Simulation summary

## Sn2SSe3 [#1], phosphorus atom occupying a selenium lattice site (site 5 of 6), 1 in 12
SCAN results
calculated widest gap near the Fermi level: 0.554 eV
calculated gap between filled and empty levels: 0.000 eV

## HfTi4NbN6 [#156], manganese atom occupying a titanium lattice site (site 1 of 4), 1 in 16
HSE06 results
remark: doubtful: it includes the strain energy of another functional's geometry
substitution energy: 2.82 eV

## Mn2Sn3O8 [#12], phosphorus atom occupying an oxygen lattice site (next to 3 Sn), 1 in 16
r2SCAN results
substitution energy: 4.63 eV

## beta-TeO3, tungsten atom occupying a tellurium lattice site, 1 in 8
evGW0@r2SCAN results
calculated widest gap near the Fermi level: 3.938 eV
calculated gap between filled and empty levels: 3.938 eV
measured: undoped TeO3 (VF3-type rhombohedral (phase I, beta-TeO3), R-3c): band gap 3.25 eV (powder)